Calculations on KCr₃S₅ [C2/m, No. 12] with r2SCAN yield a Curie–Weiss θ of 44 K. Calculations on Li₂Cr₃NbO₈ [P6₃mc, No. 186] with r2SCAN+U shifted to the HSE06 gap yield a real part of the refractive index at 589 nm with the electric field perpendicular to c of 2.20 and a refractive index n_c at 589 nm of 2.18. Calculations on C6H10MnN8O [P-1] with r2SCAN+rVV10 shifted to the HSE06 gap yield a computed absorption onset energy minus bandgap of 0.27 eV, a direct absorption onset at α = 10 μm⁻¹ of 4.28 eV, a direct optical absorption coefficient α at λ = 589 nm of 0.00 per μm and a theoretical maximum power conversion efficiency of a 0.5 μm thick solar cell from direct absorption of 6.3 %. Calculations on BiTeBr (bismuth tellurium bromide) [P3m1, No. 156] with r2SCAN+rVV10 yield a m_n* parallel to the (001) plane of 0.17 m₀ and an electron effective mass along the c axis of 0.79 m₀. In experiments on it, the electron mass is 0.16 m_e (in the basal plane, Shubnikov-de Haas oscillations). With r2SCAN+rVV10, we obtain for Sb4S5Cl2 [Pnma] a distance to the convex hull of 0.0 meV/atom, an E_coh of 3.17 eV atom⁻¹, a calculated density of 4.19 g/cm³ and a spin-orbit-corrected formation energy per atom of -0.510 eV atom⁻¹. With HSE06, we obtain for Cs4Au2BiP [Amm2] a computed E_g^dir of 1.71 eV, a computed band gap with SOC of 1.38 eV and a computed lowest direct energy gap with spin–orbit effects of 1.57 eV. With r2SCAN, we obtain for Ba₆PdCu [P-31c, No. 163] an elastic shear modulus of 6.5 GPa, a modulus of elasticity in tension of 16.5 GPa, a Poisson's ratio of 0.27, a calculated density of 3.98 g/cm³, a bulk modulus of 12.2 GPa and a universal anisotropy factor A_U of 0.33. Calculations on UCo2Ge2 [C2/m] with r2SCAN yield an E_form of -0.3 eV atom⁻¹. With r2SCAN, we obtain for YSc [P-3m1, No. 164] an E_form of 0.1 eV atom⁻¹. Calculations on K₃U₂PuS₆ [C2/m, No. 12] with r2SCAN+rVV10 yield a net magnetic moment μ of 0.9 μ_B/atom. Calculations on Y₂Cu₃Ag [P4mm, No. 99] with r2SCAN yield an atomic volume of 18 Å³ per atom. Calculations on Ta₂PtSe₆ [C2/m, No. 12] with r2SCAN+rVV10 yield a principal EFG component V_zz at the Ta site of 10.3 ×10²¹ V/m², an EFG asymmetry parameter η at the Ta site of 0.90, a size of the Ta NMR quadrupolar coupling C_Q of 789 MHz and a highest-frequency Ta NQR line of 154 MHz. Calculations on Sr₃Ga₂Sn₄ [C2/m, No. 12] with r2SCAN yield an ε_2^inter(3 eV) of 18 and an ε_2^inter(5 eV) of 5.3. Calculations on CaCoNb₂N₄ [Cmcm, No. 63] with r2SCAN yield an atomic volume of 11 Å³ per atom. Calculations on MgInBi [Pnma, No. 62] with r2SCAN+rVV10 yield a reflectivity (450 nm) of 59 %, a reflectivity (550 nm) of 62 %, a reflectivity (633 nm) of 63 % and a reflectivity (650 nm) of 63 %. With r2SCAN, we obtain for BaAg₂CuF₈ [I-4, No. 82] an elastic shear modulus of 12.0 GPa, a modulus of elasticity in tension of 33.9 GPa, a Poisson's ratio of 0.41, a calculated density of 5.64 g/cm³, a bulk modulus of 59.9 GPa and a universal anisotropy factor A_U of 4.1.